Calculated properties

tetragonal LiMnO2 by r2SCAN+U → formation energy from the elements -2.2 eV/atom; vs lab value: formation enthalpy -836.3 kJ/mol
KLaTc2O6 (Pmn21) by HSE06 → formation energy from the elements -2.2 eV/atom
AlSnF7 (P3121) by r²SCAN → formation energy from the elements -3.1 eV/atom
ZrNi4Ag (F-43m) by r²SCAN → formation energy from the elements -0.3 eV/atom